Calculated properties

With r2SCAN+D3(BJ), we obtain for TlInCl6 (space group C2, no. 5) (remark: doubtful) a hole mass (harmonic mean over directions) of 1.877 m_e. With PBEsol, we obtain for ordered Mg0.5Cd0.5S (space group P-4m2, no. 115) an elastic Debye temperature of 262.5 K. With HSE06, we obtain for N at the C position (next to 2 Ti and 4 Zr) in ZrTi2C3 (space group I4/mmm, no. 139) (1 of 15 replaced) a substitution energy of -2.5 eV. Calculations on a (11-20)-cut slab of La2Zr3Zn2 (thickness ≈ 8 Å, indices referred to the ordered cell, Lu substituted for the outermost La) with PBEsol yield a work function of 3.6 eV. With r2SCAN, we obtain for Ag4CdHgSn2S4Se4 (space group P1, no. 1) a volume of 26 Å³/atom. With PBEsol, we obtain for HfVCo4 (space group F-43m) a density of states within about 0.4 eV of the Fermi level of 1.613 states/eV per atom, a spin polarisation near the Fermi level of -11.97 % and a largest spin moment on one atom of 0.436 μB. Calculations on Cs2Sb (space group Pnma, no. 62) with r2SCAN yield a lattice constant a of 16.36 Å, a lattice constant b of 6.464 Å, a lattice constant c of 11.22 Å, a density of 4.339 g/cm³, a mean distance to the nearest neighbour of 3.498 Å and a shortest distance between two atoms of 2.925 Å. Experimentally, it has a = 15.985, b = 6.319, c = 10.995 Å (diffraction, on the paper's own axes). Calculations on Cr substituting for Al in Co2AlSi2 (space group P-3m1) (1 in 6) with r2SCAN+rVV10 yield a substitution energy of 1.7 eV. With HSE06, we obtain for Co at the Mg position (4-fold site) in β′-Mg9Si5 (1 of 18 replaced) a density of states within about 0.4 eV of the Fermi level of 0.199 states/eV per atom. With PBEsol, we obtain for Y5Ir2O12 (space group C2/m, no. 12) a volume of 13 Å³/atom. With SOGGA, we obtain for a (110)-cut slab of Zr3Fe2Cu (thickness ≈ 9 Å) a calculated band gap of 0.0 eV. With r2SCAN+SOC, we obtain for a neutral Mg-on-Cu antisite in SrMgCu2 (space group P63/mmc, no. 194) (32-atom supercell, referenced to the pure elements) (remark: doubtful: it includes the strain energy of another functional's geometry) a formation energy of 0.5 eV.